Calculated properties

tetragonal MgTi2Zn (space group P4mm) by DFT (PBEsol) → electronic density of states near the Fermi level (within about 0.2 eV) 0.949 states/eV per atom, average Fermi velocity 2.467 10⁵ m/s, Voigt–Reuss–Hill shear modulus 33.45 GPa, VRH-averaged elastic modulus E 88.19 GPa, second-order elastic constant C11 136.7 GPa, second-order elastic constant C12 21.10 GPa
cubic TaAgCu4 (space group F-43m) by MS1 → formation energy per atom 0.07 eV per atom
monoclinic Sr2PdPtH8 (space group C2/m) by DFT (PBEsol) → mean electronic dielectric constant ε∞ 5.773, static refractive index n(0) averaged over directions 2.403
hexagonal LuHAt2 (space group P63/mmc) by PET-MAD-S 1.6+D3(BJ) (machine-learned potential) (remark: without LO-TO splitting) → highest phonon wavenumber at q = 0 (without LO–TO splitting) 892 cm-1
monoclinic Ge2SeS2 (space group Cc) by LDA+SOC → computed VBM–CBM gap 1.34 eV
orthorhombic NbTi2Mo3 (space group Amm2) by DFT (PBEsol) → lowest zone-center optical phonon frequency (negative if imaginary) 137.1 cm-1, λep 0.900, average distance an electron travels between collisions at 300 K 2.913 nm
rhombohedral CrPdFeNi3 (space group R3m) by DFT (PBEsol) (remark: not the ground state; doubtful: the cells may be in different spin or electronic states, so their differences needn't come from the stated change) → mixing enthalpy with respect to F-43m CrPdNi4 and F-43m CrPdFe4 50.79 meV/atom
hexagonal WPt3 (space group P63/mmc) by DFT (r2SCAN) → ρ_calc 20.90 g/cm³, average nearest-neighbor distance ⟨dNN⟩ 2.700 Å, a-axis length 5.526 Å, lattice parameter c 4.622 Å, mean distance d_avg of the 12 nearest atoms from the Pt site 2.790 Å
Sc6O (space group P-31m), -1.5% uniaxial strain along [0001] by DFT (r2SCAN) → computed VBM–CBM gap 0.00 eV
linzhiite (FeSi2), (001) in-plane biaxial strain of -1.6% by rev-vdW-DF2 (remark: without LO-TO splitting) → highest phonon wavenumber at q = 0 (without LO–TO splitting) 542 cm-1
Li3N (space group Pm-3m), -1% uniaxial strain along [001] by vdW-DF-cx → mean atomic volume 14.9 Å³/atom [measured: unstrained Li3N (P6/mmm): volume = 11.36 Å³/atom (diffraction)]
monoclinic Mg2Cd2HgSeTe4 (space group Cm) by optPBE-vdW → computed VBM–CBM gap 0.69 eV
monoclinic LiSeO3F (space group C2/m) by rVV10 → K0 18 GPa
rhombohedral In3AlPAs3 (space group R3m), uniaxial ε_[1-100] = +3%, ε⊥ = 0 by DFT (PBEsol) → lowest zone-center optical phonon frequency (negative if imaginary) 36.68 cm-1
monoclinic InGaAlAs3 (space group Cc), at the lattice parameters of InGaAlP3 by DFT (PBEsol) → lowest zone-center optical phonon frequency (negative if imaginary) 33.79 cm-1
trigonal CrCdGaF6 (space group P312) by r2SCAN+rVV10 → mean atomic volume 15.3 Å³/atom
hexagonal Ti2CSb (space group P63/mmc) by hybrid DFT (HSE06) → mean atomic volume 14.6 Å³/atom
monoclinic Tl4InBr3I2 (space group C2/m) by DFT (LDA) → hole effective mass (harmonic mean over directions) 0.364 m0, mixing enthalpy with respect to C2/m Tl5Br3I2 and C2/m In5Br3I2 0.751 meV/atom
HfIr2Ga (space group I4/mmm), -2.4% biaxial strain in the (001) plane, other dimensions held by PET-OMat-S (machine-learned potential) → elastic strain energy 28.40 meV/atom, average in-plane normal stress (+ tensile, − compressive) -12.66 GPa
ZrAlGa2 (space group P4/mmm) by hybrid DFT (HSE06) (remark: without LO-TO splitting) → highest phonon wavenumber at q = 0 (without LO–TO splitting) 290 cm-1
monoclinic LuBiO4 (space group C2/c) by DFT (r2SCAN) → ρ_calc 9.748 g/cm³, average nearest-neighbor distance ⟨dNN⟩ 2.082 Å, a-axis length 7.170 Å, b-axis length 10.98 Å, lattice parameter c 5.202 Å, conventional unit-cell parameter β 131.8 degrees
monoclinic CaY3Pt4Zn2 (space group C2) by DFT (PBEsol) → mean atomic volume 20.1 Å³/atom
tetragonal K2MgSiTe4 (space group I-4) by DFT (r2SCAN) → mean atomic volume 36.8 Å³/atom
monoclinic Ba2Ag5LaSe5S (space group Cm), (010) biaxial strain, ε∥ = +1%, ε⊥ = 0 by DFT (r2SCAN) → computed VBM–CBM gap 1.54 eV